Simulation summary

## GeSe₂ (P3̄m1, #164), freestanding sheet, 1-layer slab
DFT-r2SCAN results
remark: doubtful: it includes the strain energy of another functional's geometry
formation enthalpy: -0.15 eV per atom

## CHfN₂Ti₂ (P3̄m1, #164)
LAK results
density of states within about 0.4 eV of the Fermi energy: 0.300 states/eV per atom

## Nb2SSe3 (P3m1), As substituting for S, 1 in 4
PBE+D2 results
density of states within about 0.4 eV of the Fermi energy: 0.658 states/eV per atom

## CN₂Nb₂W (P3m1, #156), S(N) (next to 6 Nb), 1 of 8 replaced
DFT-r2SCAN results
density of states within about 0.4 eV of the Fermi energy: 0.121 states/eV per atom

## wurtzite CdSe (P63mc), (10-10) surface, 7.4 Å film
DFT-r2SCAN results
E_vac − E_CBM: 4.17 eV
measured: CdSe (P63mc): electron affinity 4.95 eV (approximate value)

## A15 Mo3Os (Pm-3n), neutral Os-on-Mo antisite, 32-atom cell, Os-rich
r2SCAN+D3(BJ)-ATM results
E_f: 0.35 eV

## Cl₆Rb₂Te (Fm3̄m, #225)
DFT (LDA) results
a: 9.887 angstrom
calculated density: 3.514 g/cc
average nearest-neighbour interatomic distance: 2.738 angstrom
average Cl nearest-neighbor distance: 2.521 angstrom
measured: a = 10.257 Å (K2PtCl6 type, 298 K, X-ray powder diffraction), density 3.15 g/cm³ (K2PtCl6 type, 298 K, pycnometry)

## strontium hafnium titanium oxide Sr₂HfTiO₆ (I4/m, #87), N(O) (4-fold site), 1 of 24 replaced
DFT-PBE results
net spin magnetic moment per cell: 1 μB
maximum local spin moment: 0.555 μB

## InLiO (P4/mmm), (110) surface, 4.1 Å film
DFT-PBE results
calculated band gap Eg: 0.00 eV

## Cu₂NiSn intermetallic (Cmcm, #63)
MACE-MPA-0 (machine-learned potential) results
formation enthalpy: -0.07 eV per atom
measured: Cu2NiSn (alloy, Fm-3m): formation enthalpy -56.39 kJ/mol (298 K, tin solution drop calorimetry)

## Al₄AsP₃ (P4̄3m, #215)
DFT-PBE results
calculated band gap Eg: 1.31 eV

## PbSeSnTe (P4/nmm, #129), Vac(Sn)⁰, supercell size: 32 atoms
SCAN results
calculated energy separation between the highest filled and lowest empty states: 0.000 eV

## ZrGeO4 (Cmmm), (010) surface, 6.8 Å film
DFT-PBE results
ionization potential (IP): 7.45 eV

## cubic BP
DFT-PBEsol results
bulk modulus B0: 169 GPa
measured: bulk modulus 172 GPa

## O₈SiSn₂Ti (Immm, #71)
DFT-HSE06 results
remark: doubtful: it includes the strain energy of another functional's geometry
energy relative to the composition-weighted average of SnSiO₄ and SnTiO₄ in their Cmmm forms: 17.57 meV per atom

## platinum telluride PtTe (R3̄m, #166)
WC results
density of states within about 0.2 eV of the Fermi energy: 0.479 states/eV per atom
mean Fermi velocity ⟨vF⟩: 7.600 10⁵ m/s

## PdNi₃ intermetallic (Pmmm, #47), (110)-oriented surface, 6.2 Å thick film
DFT (LDA) results
calculated band gap Eg: 0.00 eV

## rutile-type O₂Ru, Cᵢ⁰, supercell size: 24 atoms
DFT-PBE results
density of states within about 0.4 eV of the Fermi energy: 0.527 states/eV per atom

## rutile O₂V, (100)-oriented surface, 6.8 Å thick film
revPBE results
remark: doubtful: it includes the strain energy of another functional's geometry
E_surf: 0.50 J/m²

## beryllium zinc selenide BeZnSe₂ (P3m1, #156), (112̄0)-oriented surface, 3.9 Å thick film
RPBE results
ionization potential (IP): 6.06 eV

## BN (Fmm2, #42)
rSCAN results
calculated band gap Eg: 3.87 eV
measured: BN (hexagonal, P63/mmc): band gap 6.4 eV (approximate)

## NbS₄Se₂W₂ (Cm, #8), freestanding sheet, 1-layer slab
optB88-vdW results
work function Φ: 5.76 eV

## RhAl₃ intermetallic (P4/mmm, #123), (110)-oriented surface, 10.1 Å thick film
DFT (LDA) results
work function Φ: 4.70 eV

## MgCd2ZnS4 (Amm2)
DFT-PBE results
calculated density: 3.690 g/cc
average nearest-neighbour interatomic distance: 2.436 angstrom
a: 4.075 angstrom
unit cell dimension b: 10.15 angstrom
c: 9.632 angstrom
average nearest-neighbor distance around S (CN = 2): 2.424 angstrom

## TaNbC2 (P-6m2), (11-20) surface, 5.5 Å film
DFT-PBEsol results
work function Φ: 4.12 eV

## GeBiSbTe4 (R3m), sheet, 1 layer
DFT (LDA) results
remark: doubtful
ionization potential (IP): 4.73 eV

## In₂PSb (R3̄m, #166), (112̄0)-oriented surface, 6.0 Å thick film
DFT-PBE results
average nearest-neighbour interatomic distance: 2.754 angstrom
vertical distance between the film's topmost and bottommost nuclei: 4.139 angstrom
shortest interatomic contact: 2.627 angstrom

## tin oxide SnO (Pmn2₁, #31), freestanding sheet, 4L
r2SCAN+D3(BJ) results
ionization potential (IP): 5.18 eV
measured: SnO (P4/nmm): ionisation energy 4.65 eV (film, p-type, measured in air, photoelectron spectroscopy in air)

## barium strontium tin oxide BaSr₃Sn₄O₁₂ (Pmm2, #25)
SevenNet-l3i5 (machine-learned potential) results
cell volume per atom: 14.0 Å³/atom

## alpha-Ta2C (P-3m1), neutral C vacancy, under -1.5% of biaxial strain in the (0001) plane, 27-atom cell, C-rich
DFT-PBE results
remark: doubtful: it includes the strain energy of another functional's geometry
E_f: 2.98 eV

## Al₄Bi₂PSb (I4̄2m, #121)
DFT-PBEsol results
electron effective mass: 0.26 m_e

## tungsten molybdenum silicide WMoSi₄ (Pmmn, #59), Vac(Mo)⁰, supercell size: 24 atoms
DFT (LDA) results
remark: doubtful: the average over energy may be far from the value at the Fermi level itself, and can even change the other way
density of states within about 0.4 eV of the Fermi energy: 0.161 states/eV per atom